Computed values

La₂PtO₄ (Cmce, No. 64) by DFT (r2SCAN) => mean atomic volume 15 Å3/atom
cubic Sc2O3 (Ia-3) by hybrid DFT (HSE06) => mean atomic volume 12 Å3/atom; vs expt.: volume = 11.80 Å³/atom (diffraction)
HfMoAl (Amm2, No. 38) by DFT (r2SCAN) => mean atomic volume 18 Å3/atom
In₃SbS₆ (P2₁/m, No. 11) by r2SCAN+rVV10 => mean atomic volume 23 Å3/atom